{"compound": "2H-Si", "method": "Tersoff (force field)", "shear modulus (Hill average) [GPa]": 51.96, "Young's modulus (Hill average) [GPa]": 132.4, "elastic constant C11 [GPa]": 172.3, "elastic constant C12 [GPa]": 69.28, "elastic constant C13 [GPa]": 51.80, "elastic constant C33 [GPa]": 189.8, "measured": "Si (Fd-3m): shear modulus 65.97 GPa (298 K); Si (phase not stated): Young's modulus 164 GPa (polycrystal, indentation modulus, as-grown fluidized-bed granules, nanoindentation)"}
{"compound": "InAl3As4", "space_group": "Amm2", "system": "-1.5% biaxial strain parallel to (010)", "method": "GGA-PBEsol", "computed band gap [eV]": 1.00}
{"compound": "zincblende SiGe", "system": "+1.2% biaxial strain parallel to (110)", "method": "LDA", "energy relative to the unstrained cell [meV/atom]": 3.607, "mean in-plane stress, positive in tension [GPa]": 2.308}
{"compound": "Re", "space_group": "Fm-3m", "method": "LAK", "density of states within about 0.2 eV of the Fermi level [states/eV per atom]": 0.744, "mean Fermi velocity [10⁵ m/s]": 7.782, "Drude plasma energy (mean over directions) [eV]": 9.284, "resistivity times mean free path, ρλ (mean over directions) [10⁻¹⁶ Ω m²]": 4.949}
{"compound": "FeCo3", "space_group": "Pmmm", "system": "under uniaxial strain of -2% in the [010] direction", "method": "GGA-PBEsol", "lattice constant a [Å]": 2.490, "lattice constant b [Å]": 3.405, "lattice constant c [Å]": 4.973, "density [g/cm³]": 9.164, "mean distance to the nearest neighbour [Å]": 2.442, "shortest distance from Fe to its first shell of neighbours [Å]": 2.460}
{"compound": "half-Heusler HfCoBi", "space_group": "F-43m", "method": "GW (G0W0@PBE)", "remark": "doubtful: the step to a band edge, which was taken from another method's bands, may not hold here", "computed smallest direct gap [eV]": 1.607}
{"compound": "h-ScN", "space_group": "P63/mmc", "system": "under uniaxial strain of -2% in the [0001] direction", "method": "revPBE+D3(BJ)-ATM", "volume [Å³ per atom]": 13.0, "measured": "unstrained ScN (Fm-3m): volume 10.94 Å³/atom (diffraction)"}
{"compound": "Ni6In2BiSb", "space_group": "Pmm2", "system": "+1% biaxial strain parallel to (100)", "method": "r²SCAN", "lattice constant a [Å]": 4.157, "lattice constant b [Å]": 5.214, "lattice constant c [Å]": 7.374, "density [g/cm³]": 9.480, "mean distance to the nearest neighbour [Å]": 2.516, "shortest distance from Sb to its first shell of neighbours [Å]": 2.383}
{"compound": "hexagonal Nd2O3", "system": "(0001) in-plane biaxial strain of +1.5%, no out-of-plane cell relaxation", "method": "rigid-ion Morse (force field)", "energy relative to the unstrained cell [meV/atom]": 5.631, "mean in-plane stress, positive in tension [GPa]": 3.681}
{"compound": "Ba2ZrTiO6", "space_group": "Amm2", "system": "fixed Pb2ZrTiO6 cell", "method": "GGA-PBE", "static dielectric constant": 35.9}
{"compound": "MgFeO2", "space_group": "P4/mmm", "method": "GGA-PBEsol", "density of states within about 0.2 eV of the Fermi level [states/eV per atom]": 0.450, "mean Fermi velocity [10⁵ m/s]": 3.894, "spin polarisation near the Fermi level [%]": -59.04, "largest spin moment on one atom [μB]": 2.461}
{"compound": "B2NP", "space_group": "P-6m2", "method": "rev-vdW-DF2", "density [g/cm³]": 2.269, "mean distance to the nearest neighbour [Å]": 1.687, "lattice constant a [Å]": 2.921, "lattice constant c [Å]": 6.594, "mean distance from the P site to its 3 nearest neighbours [Å]": 1.687}
{"compound": "HgTe", "space_group": "P3221", "method": "PBE+D3(BJ)", "volume [Å³ per atom]": 30.2, "measured": "HgTe (F-43m): volume 33.70 Å³/atom (diffraction)"}
{"compound": "Nb3ZrO8", "space_group": "Cmmm", "system": "+2.4% biaxial strain parallel to (010)", "method": "r²SCAN", "energy relative to the unstrained cell [meV/atom]": 19.55, "mean in-plane stress, positive in tension [GPa]": 12.24}
{"compound": "PbBi2RuO6", "space_group": "Pmm2", "system": "at p = 12 GPa", "method": "r²SCAN", "lattice constant a [Å]": 3.750, "lattice constant b [Å]": 6.768, "lattice constant c [Å]": 5.493, "density [g/cm³]": 9.795, "mean distance to the nearest neighbour [Å]": 2.053, "shortest distance from Ru to its first shell of neighbours [Å]": 1.809}
{"compound": "K2BiNbO6", "space_group": "Fm-3m", "method": "SevenNet-l3i5 (machine-learned potential)", "volume [Å³ per atom]": 14.3}
{"compound": "ZrTiO4", "space_group": "Pmma", "system": "-4.5% biaxial strain in the (001) plane", "method": "GW (G0W0@PBE)", "computed smallest direct gap [eV]": 4.334, "measured": "unstrained ZrTiO4 (alloy, Pbcn): band gap 3.65 eV (diffuse reflectance at room temperature)"}
{"compound": "Sr2HfRuO6", "space_group": "P4/mmm", "system": "-3% biaxial strain parallel to (110)", "method": "GGA-PBE", "remark": "doubtful", "energy relative to the unstrained cell [meV/atom]": 33.21}
{"compound": "scheelite-type HfSiO4", "space_group": "I41/a", "method": "GGA-PBEsol", "remark": "without LO-TO splitting", "highest zone-center phonon frequency [cm⁻¹]": 878, "measured": "HfSiO4 (I41/amd): highest zone-centre phonon 1018 cm⁻¹ (Raman spectroscopy)"}
{"compound": "BiSbTe3", "system": "two-dimensional crystal", "method": "PET-OMAD-S (machine-learned potential)", "mean in-plane Young's modulus of the sheet [N/m]": 39.74}
{"compound": "wurtzite ZnTe", "space_group": "P63mc", "method": "GGA-PBEsol", "density [g/cm³]": 5.725, "mean distance to the nearest neighbour [Å]": 2.628, "lattice constant a [Å]": 4.282, "lattice constant c [Å]": 7.050, "mean distance from the Te site to its 4 nearest neighbours [Å]": 2.629, "measured": "a = 4.31, c = 7.09 Å (wurtzite, 298 K); ZnTe (F-43m): density 5.6 g/cm³"}
{"compound": "Pb6S5Se", "space_group": "P-6m2", "method": "GGA-PBEsol", "volume [Å³ per atom]": 31.9}
{"compound": "PtAgCuAl", "space_group": "Pmmm", "system": "under uniaxial strain of +3.6% in the [001] direction", "method": "PET-OMat-S (machine-learned potential)", "energy relative to the unstrained cell [meV/atom]": 6.062, "uniaxial stress, positive in tension [GPa]": 3.545}
{"compound": "SnSiC2", "space_group": "P3m1", "system": "-2% uniaxial strain along [0001]", "method": "r²SCAN", "mean electron effective mass [electron masses]": 0.39}